Computed values

Crystal; Space group; System; expt.; Theory; Result
Nb2O5; Pmm2; +1.6% biaxial strain in the (010) plane; unstrained Nb2O5 (C2/c): volume 11.91 Å³/atom (diffraction); PET-OMat-S (machine-learned potential); volume 13 Å³/atom
α-SnO; P4/nmm; +0.8% biaxial strain in the (100) plane; -; PBE+D3(BJ); lowest optical phonon at the zone centre (negative if imaginary) 110.2 cm⁻¹
ordered HfSn0.5Si0.5O4; I-4m2; ε_[110] = +2.4%, uniaxial; -; GGA-PBEsol; calculated smallest direct gap 3.231 eV
Lu2Si2O7; C2/m; biaxial ε∥ = +2%, (010) plane; unstrained Lu2Si2O7 (C2/m): volume 12.51 Å³/atom (293 K, diffraction); GGA-PBEsol; volume 13 Å³/atom